Within SevenNet-l3i5 (machine-learned potential), TiMoIr3Co3 [Pm] is found to have a ΔH_f of -0.3 eV atom⁻¹.
Within GGA-PBE, HfVSi4 [Amm2] is found to have a ΔH_f of -0.4 eV atom⁻¹.
Within DFT-LDA, M'-YTaO4 [P2/c] (remark: doubtful: it includes the strain energy of another functional's geometry) is found to have a ΔH_f of -3.7 eV atom⁻¹. Experiment gives YTaO4 (P2/c) a formation enthalpy of -2067 kJ/mol, or -3.571 eV/atom (M' monoclinic, powder, 298 K, oxide melt solution calorimetry with literature oxide enthalpies).
Within GGA-PBEsol, orthorhombic Ta₃CN₂ [Amm2] is found to have a ΔH_f of -1.0 eV atom⁻¹.
SnPb5Ge6Si8 [Pm] was studied in TPSS (remark: doubtful: it includes the strain energy of another functional's geometry), where its ΔH_f equals 0.3 eV atom⁻¹.
orthorhombic Li₄Si₂PN₃ [Amm2] was studied in PET-OMat-S (machine-learned potential), where its ΔH_f equals -0.3 eV atom⁻¹.
monoclinic ZrSnS₄ [C2/m] was studied in MACE-MPA-0 (machine-learned potential) (remark: doubtful: it includes the strain energy of another functional's geometry), where its ΔH_f equals -0.9 eV atom⁻¹.
monoclinic BaSe₂ [C2/c] was studied in GGA-PBE, where its ΔH_f equals -1.4 eV atom⁻¹.